TaHfP₂ (Imm2) by r²SCAN → V/N 16.9 Å3/atom
CePbTeO₆ (Pna2₁) by PBEsol → V/N 15.0 Å3/atom
LiK₂Si₄As₅Te₂ (Cmc2₁) by r²SCAN → V/N 27.0 Å3/atom
Sc₃GeTe₂ (Immm) by r2SCAN+rVV10 → V/N 23.8 Å3/atom
ZnBeP₄ (P2₁2₁2₁) by r2SCANh → V/N 18.0 Å3/atom
LaTe (P-6m2) by PBEsol → V/N 32.9 Å3/atom; vs observed: LaTe (Fm-3m): volume 33.32 Å³/atom (diffraction)
Ce₂O₂Se (P-3m1) by r²SCAN → V/N 20.0 Å3/atom
Mo₃TiN₄ (P-6m2) by r²SCAN → V/N 9.9 Å3/atom
V₃N₂ (R-3c) by r²SCAN → V/N 9.7 Å3/atom
Nb₃TaC₄ (Pm-3m) by r²SCAN → V/N 11.2 Å3/atom
SnGeSb₂Te₂ (P3m1) by r2SCAN+rVV10 → V/N 30.1 Å3/atom
Mo₃Ag₂O₉ (P-3m1) by r²SCAN → V/N 12.3 Å3/atom